DFT results

| Formula | Symmetry | Case | Theory | Atomic volume [Å3/atom] | observed |
|---|---|---|---|---|---|
| Ag3VO4 | R-3 | - | r²SCAN | 14 | Ag3VO4 (C2/c): volume 14.58 Å³/atom (100 K, diffraction) |
| ScRhP | Pnma | - | r²SCAN | 15 | - |
| FeAl | P4/mmm | - | r2SCAN+rVV10 | 12 | FeAl (Pm-3m): volume 12.32 Å³/atom (diffraction) |
| Ca3Ru | R-3m | - | r²SCAN | 36 | - |
| Ti2Si5 | I4/mmm | - | r²SCAN | 16 | - |
| ScGaSiO5 | P21/c | - | r²SCAN | 12 | - |
| Hf3Si5 | Cmcm | - | r²SCAN | 16 | - |
| PtHfIrO6 | Pca21 | - | r²SCAN | 11 | - |
| NiFeHfO5 | Pbam | - | r2SCAN+U | 10 | - |
| YBiS3 | C2/m | spin-unpolarized | r2SCAN+rVV10 | 26 | - |
| In2SiO3 | Cmc21 | - | r²SCAN | 16 | - |
| CaZr5C3 | C2/m | - | r²SCAN | 18 | - |
| Sc2Zr4O8Se2S | P-3m1 | - | r2SCAN+rVV10 | 14 | - |
| Sr2ZrSe4 | Cm | - | r²SCAN | 30 | - |
| Sr2Zn2TiN4 | P21 | - | r²SCAN | 15 | - |
| Ba4Mn2TaSbO11F | I41md | - | r²SCAN | 14 | - |